formula	symmetry	system	method	remark	result	measured
Pb<sub>2</sub>ZrTiSe<sub>6</sub>	Cm, No. 8	-	PBEsol	-	volume 27 Å³/atom	-
Ga<sub>4</sub>PAs<sub>3</sub>	P3m1, No. 156	-	GW (G₀W₀@PBE)	-	calculated smallest direct gap 1.168 eV	Ga4PAs3 (alloy, F-43m): band gap 1.72 eV (film, photoluminescence)
Cu2O	Pn-3m	+1.5% uniaxial strain along [001]	MACE-MPA-0+D3(BJ) (machine-learned potential)	-	volume 13 Å³/atom	unstrained Cu2O (Pn-3m): volume 12.96 Å³/atom (diffraction)
CsSi	I41/acd	+2.25% biaxial strain in the (100) plane, other dimensions held	MACE-MPA-0 (machine-learned potential)	-	energy relative to the unstrained cell 3.939 meV/atom; mean in-plane stress, positive in tension 0.689 GPa	-
CuAuBrI	Pmm2, No. 25	-	PBEsol	without LO-TO splitting	highest zone-center phonon frequency 154 cm-1	-
Hf<sub>2</sub>TiGeO<sub>8</sub>	P2, No. 3	uniaxial strain ∥ [001]: -1.5%	PET-MAD-S 1.6 (machine-learned potential)	-	volume 12 Å³/atom	-
NaCaAsO<sub>4</sub>	Pnma, No. 62	biaxially strained by +3% in the (001) plane	PET-OMat-S (machine-learned potential)	without LO-TO splitting	highest zone-center phonon frequency 826 cm-1	-
Mg<sub>3</sub>Al<sub>2</sub>N<sub>4</sub>	C2/c, No. 15	biaxially strained by +2% in the (100) plane	SevenNet-0 (machine-learned potential)	-	volume 11 Å³/atom	-
CuAuClI	Pmm2, No. 25	-	PET-OMat-S (machine-learned potential)	-	volume 27 Å³/atom	-
LaPt4In	F-43m	-0.5% biaxial strain in the (001) plane	MACE-MPA-0 (machine-learned potential)	-	volume 19 Å³/atom	-
Sr<sub>3</sub>GeS	P3m1, No. 156	-	PBEsol	-	density 3.588 g/cm³; mean distance to the nearest neighbour 3.018 Å; lattice constant a 4.848 Å; lattice constant c 8.357 Å; mean distance from the S site to its 7 nearest neighbours 3.382 Å	-
Ga2AsBi	P-4m2	-0.75% biaxial strain in the (110) plane	AM05	-	lowest optical phonon at the zone centre (negative if imaginary) 46.13 cm⁻¹	-
LaScO<sub>3</sub>	P3m1, No. 156	same cell size and shape as LaYO<sub>3</sub>	PBEsol	without LO-TO splitting	highest zone-center phonon frequency 580 cm-1	-
zinc-blende SiGe	F-43m	+1.5% biaxial strain in the (001) plane, other dimensions held	GFN1-xTB (tight binding)	without LO-TO splitting	highest zone-center phonon frequency 314 cm-1	Si0.5Ge0.5 (diamond-type random alloy, Fd-3m): highest zone-centre phonon 490 cm⁻¹ (film, 300 K, Raman scattering)
VO<sub>2</sub>	Pnma, No. 62	-	HSEsol	-	net magnetic moment 0.3 μB/atom	-
CaNb2O6	P42/mnm	-2.4% biaxial strain in the (001) plane	r2SCAN	-	lattice constant a 4.755 Å; lattice constant c 9.732 Å; density 4.858 g/cm³; mean distance to the nearest neighbour 1.988 Å; shortest distance from Nb to its first shell of neighbours 1.954 Å; longest distance from Nb to its first shell of neighbours 2.002 Å	unstrained CaNb2O6 (Pbcn): density 4.72 g/cm³
Ti4Mn2Ag3O13	C2/m	-	PBE+U	-	volume 12 Å³/atom	-
InSbSe<sub>3</sub>	-	two-dimensional structure	HSE06@PBE	-	calculated smallest direct gap 1.712 eV	-
La<sub>3</sub>InO	Pm-3m, No. 221	same cell size and shape as Pr<sub>3</sub>InO	MACE-MPA-0 (machine-learned potential)	-	longitudinal speed of sound in a polycrystal 4.236 km/s; transverse speed of sound in a polycrystal 2.342 km/s; elastic Debye temperature 264.3 K	-
NaHgSb	P6<sub>3</sub>/mmc, No. 194	-	PBE	-	lowest optical phonon at the zone centre (negative if imaginary) -52.60 cm⁻¹	-
Zn6S2Se3Te	P3m1	-	HSE06@PBE	-	calculated smallest direct gap 1.232 eV	-
RhAl	P3m1, No. 156	-	PBEsol	-	density of states within about 0.2 eV of the Fermi level 0.700 states/eV per atom; mean Fermi velocity 4.639 10⁵ m/s; Drude plasma energy (mean over directions) 5.941 eV; Drude plasma energy (in the basal plane) 6.786 eV; Drude plasma energy (along c) 3.711 eV; resistivity times mean free path, ρλ (mean over directions) 7.726 10⁻¹⁶ Ω m²	-
La<sub>2</sub>FeCoSi<sub>2</sub>	P-4m2, No. 115	biaxially strained by -1.5% in the (001) plane	PBEsol	-	energy relative to the unstrained cell 5.444 meV/atom; mean in-plane stress, positive in tension -3.118 GPa	-
Mo<sub>2</sub>SeS<sub>3</sub>	-	two-dimensional structure	PBE	-	lowest optical phonon at the zone centre (negative if imaginary) 135.1 cm⁻¹	-